First-principles data

Cs₂GeCl₆ (Fm3̄m) was studied in HSE06, where its calculated E_gap equals 3.46 eV.
Within r2SCAN, Hf₂BN (Cmcm) is found to have a calculated E_gap of 0.00 eV.
MgCa₃O₄ (Cmmm) was studied in HSE06, where its calculated E_gap equals 5.61 eV.
Within r2SCANh, scheelite VScO₄ is found to have a calculated E_gap of 3.72 eV. Experimentally, VScO4 (I41/amd) has an optical gap of 3.49 eV (77 K, lowest band of the luminescence excitation spectrum).
CaLi₂SiSe₄ (I4̄2m) was studied in HSE06, where its calculated E_gap equals 2.72 eV.
InPd₂Sr (Pnma) was studied in r2SCAN, where its calculated E_gap equals 0.00 eV.
Within r2SCAN, Mn2VGa (Fm-3m) is found to have a calculated E_gap of 0.00 eV.
InAsTe₃ (Cmc2₁) was studied in G0W0 with spin-orbit coupling, where its calculated E_gap equals 0.45 eV.
KLiCdO2 (C2/m) was studied in r2SCAN, where its calculated E_gap equals 1.69 eV.
Si2N3H (Cmc21) was studied in r2SCAN, where its calculated E_gap equals 5.63 eV.
Within HSE06, BaAs₂ (Pc) is found to have a calculated E_gap of 0.88 eV.
Within HSE06, Zr₄MgO₉ (C2/m) is found to have a calculated E_gap of 5.31 eV.
BaMg2O3 (P-3m1) was studied in HSE06, where its calculated E_gap equals 2.79 eV.
SbTeSe (C2/m) was studied in HSE06, where its calculated E_gap equals 0.30 eV.
Within HSE06, FeGd₃O₆ (Cmc2₁) is found to have a calculated E_gap of 4.38 eV.
FeIr3 (P-6m2) was studied in r2SCAN, where its calculated E_gap equals 0.00 eV.
ScRhTe (F-43m) was studied in HSE06, where its calculated E_gap equals 1.06 eV.
CrB-type SrSi (Cmcm) was studied in r2SCAN, where its calculated E_gap equals 0.00 eV.
SrCaH4 (P21/m) was studied in HSE06, where its calculated E_gap equals 4.07 eV.
MgCaO₂ (Pmmn) was studied in r2SCAN, where its calculated E_gap equals 5.08 eV.
stannite CoCu₂GeSe₄ was studied in r2SCAN, where its calculated E_gap equals 0.51 eV.
Within r2SCAN, Pb2HfZrO6 (R3) is found to have a calculated E_gap of 3.51 eV.
wolframite TaInO₄ was studied in HSE06, where its calculated E_gap equals 5.31 eV.
Within HSE06, Rb3ErF6 (Fm-3m) (remark: 4f levels left out) is found to have a calculated E_gap of 7.92 eV.
chalcopyrite ZnSiP₂ was studied in HSE06, where its calculated E_gap equals 1.98 eV. As measured, ZnSiP2 (I-42d) has a band gap of 2.1 eV (chalcopyrite).
Within HSE06, Al₃InN₄ (Cm) is found to have a calculated E_gap of 3.50 eV.
In₅AuSr₂ (Cmcm) was studied in r2SCAN, where its calculated E_gap equals 0.00 eV.
Within G0W0 with spin-orbit coupling, HgBa₂TeO₆ (R3̄) is found to have a calculated E_gap of 1.95 eV.
Within r2SCAN, Ti₆BAs₂ (P6̄2m) is found to have a calculated E_gap of 0.00 eV.
NaGe₃P₃ (Pmc2₁) was studied in HSE06, where its calculated E_gap equals 1.80 eV. As measured, NaGe3P3 (Pmc21) has a band gap of 2.06 eV (powder, diffuse reflectance).
Within HSE06, Ti₂GdNaO₆ (Pmn2₁) is found to have a calculated E_gap of 4.03 eV.
CaSO₄ (Pnma) was studied in HSE06, where its calculated E_gap equals 7.57 eV.